{"compound": "Ti4CoGe3", "space_group": "I4/mcm", "system": "(101) surface, 6.6 Å film", "method": "SevenNet-0 (machine-learned potential)", "surface energy per unit area [J m-2]": 1.70}
{"compound": "SnPt6Nb", "space_group": "P4/mmm", "system": "neutral Pt-on-Nb antisite, 32-atom cell, from the pure elements", "method": "MS-B86bl", "remark": "doubtful: it includes the strain energy of another functional's geometry", "defect formation energy [eV]": 2.13}
{"compound": "PdAuIn2", "space_group": "P4/mmm", "system": "(110) surface, 4.7 Å film", "method": "HSE12", "remark": "doubtful: the k-mesh, or the interpolation on it, may be too coarse", "density of electronic states g(E) within roughly 0.2 eV on either side of the Fermi level [states/eV per atom]": 0.203}
{"compound": "Cu2UGe2(100) slab", "space_group": "I4/mmm", "system": "6.0 Å film", "method": "BEEF-vdW", "remark": "doubtful: it includes the strain energy of another functional's geometry", "surface energy per unit area [J m-2]": 1.45}
{"compound": "Al2Co3Ti", "space_group": "Cmmm", "method": "r2SCAN", "formation energy from the elements [eV per atom]": -0.55}
{"compound": "germanium ditelluride(001) slab", "space_group": "C2/c", "system": "11.5 Å film", "method": "HSE06", "calculated minimum direct band gap [eV]": 1.227}
{"compound": "Zn2Ni6Ge", "space_group": "P-62m", "method": "vdW-DF2", "remark": "doubtful: it includes the strain energy of another functional's geometry", "formation energy from the elements [eV per atom]": 0.02}
{"compound": "Nb2TaSi2Ge4", "space_group": "P1", "method": "r2SCAN", "average volume per atom [Å³ per atom]": 15.6}
{"compound": "Y2SrF8", "space_group": "C2/m", "method": "LDA", "hole eff. mass (directional harmonic avg.) [m_0]": 3.800}
{"compound": "SbSeCl", "space_group": "P3m1", "system": "2D slab, 3 layers", "method": "PET-MAD-S 1.6+D3(BJ) (machine-learned potential)", "cleaving energy [J m-2]": 0.34}
{"compound": "Al2AgMgSr(010) slab", "space_group": "Imm2", "system": "6.8 Å film", "method": "HSE12s", "calculated E_gap [eV]": 0.00}
{"compound": "MoVUO6", "space_group": "Cm", "method": "r2SCAN", "remark": "doubtful: it includes the strain energy of another functional's geometry", "UV2O6–UMo2O6 mixing energy (C2/m endmembers as reference) [meV/atom]": 14.40}
{"compound": "PtVNb6(100) slab", "space_group": "I4/mmm", "system": "4.6 Å film", "method": "PBEsol", "surface energy per unit area [J m-2]": 2.37}
{"compound": "TaHfVC3(110) slab", "space_group": "I4mm", "system": "4.4 Å film", "method": "HSE03", "density of electronic states g(E) within roughly 0.2 eV on either side of the Fermi level [states/eV per atom]": 0.350}
{"compound": "TiZr2S6", "system": "neutral S-site vacancy (next to 1 Ti and 2 Zr) in a sheet, 27-atom cell", "method": "HSE06", "calculated widest DOS gap near the Fermi level EF [eV]": 1.220, "net spin magnetic moment per cell [μB]": 2, "maximum local spin moment [μB]": 0.424}
{"compound": "GaAuZr(110) slab", "space_group": "F-43m", "system": "8.8 Å film", "method": "HISS+SOC", "remark": "doubtful: the gap is so narrow that the bands may be crossed or inverted", "calculated minimum direct band gap [eV]": 0.340}
{"compound": "Bi2Ag2LiRb3", "space_group": "Pm", "method": "r2SCAN", "average volume per atom [Å³ per atom]": 36.5}
{"compound": "Cu2Sr5O8", "space_group": "I4/mmm", "system": "neutral Cu self-interstitial, 45-atom cell, from the pure elements", "method": "MACE-MPA-0 (machine-learned potential)", "defect formation energy [eV]": 0.86}
{"compound": "TaW3", "space_group": "Immm", "system": "(010) surface, 6.7 Å film", "method": "HISS", "E_vac − EF [eV]": 5.04}
{"compound": "wurtzite cadmium telluride", "space_group": "P63mc", "system": "Cu on the Cd site, 1 in 18", "method": "r2SCAN", "cell length a [Å]": 4.598, "lattice constant c [Å]": 7.557, "average nearest-neighbor distance at the 4-coordinate dopant site [Å]": 2.604, "change in average atomic volume [%]": -1.941}
{"compound": "CoHfSi(010) slab", "space_group": "Pnma", "system": "9.5 Å film", "method": "PBEsol", "density of electronic states g(E) within roughly 0.2 eV on either side of the Fermi level [states/eV per atom]": 0.832}
{"compound": "BiCdCsBr6", "space_group": "P312", "system": "Al on the Cd site, 1 in 6", "method": "PBEsol", "remark": "doubtful: the moment doesn't fit the electron count, so bands are partly filled on this k-mesh", "net spin magnetic moment per cell [μB]": 0.500, "maximum local spin moment [μB]": 0.067}
{"compound": "Ga3ZnLa", "space_group": "P-1", "system": "neutral Ga-site vacancy (5-fold site), 30-atom cell, from the pure elements", "method": "PBEsol", "defect formation energy [eV]": 1.11}
{"compound": "AlIrTa", "space_group": "P-62m", "system": "neutral Ir-on-Al antisite, 27-atom cell", "method": "r2SCAN", "average outward displacement of the defect's nearest neighbors [Å]": -0.011, "maximum host-atom displacement [Å]": 0.154}
{"compound": "InNiRh2B", "space_group": "P4/mmm", "system": "neutral In-site vacancy, 30-atom cell", "method": "HSE12", "density of electronic states g(E) within roughly 0.4 eV on either side of the Fermi level [states/eV per atom]": 0.440}
{"compound": "ZnCd5Se3Te3", "space_group": "P3m1", "system": "P on the Te site (site 2 of 3), 1 in 9", "method": "PBEsol", "ΔE_sub [eV]": 1.35}
{"compound": "Al2B6N5P3", "space_group": "P3m1", "system": "Se on the P site (site 1 of 3), 8.33% Se", "method": "r2SCAN", "cell length a [Å]": 2.957, "lattice constant c [Å]": 19.78, "average nearest-neighbor distance at the 4-coordinate dopant site [Å]": 2.004, "change in average atomic volume [%]": 0.555}
{"compound": "K2NiF4-type calcium orthogermanate", "space_group": "I4/mmm", "method": "PBEsol", "remark": "doubtful: it relaxed to a cell whose proportions differ from the given one's by over 8%", "effective mass of electrons [m_0]": 0.43}
{"compound": "pyrite-type tin dioxide", "measured": "SnO2 (phase not stated): band gap 3.6 eV (macroscopic bulk)", "method": "HISS", "calculated widest DOS gap near the Fermi level EF [eV]": 4.086, "calculated electronic gap between occupied and empty levels [eV]": 4.086}
{"compound": "ZnMg3Ba4Ge4", "space_group": "Imm2", "method": "PBEsol", "average volume per atom [Å³ per atom]": 28.9}
{"compound": "Bi3RhMn", "space_group": "C2/m", "system": "Zn on the Mn site (10-fold site), 1 in 6", "method": "r2SCAN", "ΔE_sub [eV]": -0.10}
{"compound": "alpha-vanadium pentoxide(100) slab", "space_group": "Pmmn", "system": "7.1 Å film", "measured": "bulk V2O5 (Pmmn): smallest direct gap 2.3 eV (powder, diffuse reflectance)", "method": "HSEsol", "calculated minimum direct band gap [eV]": 3.569}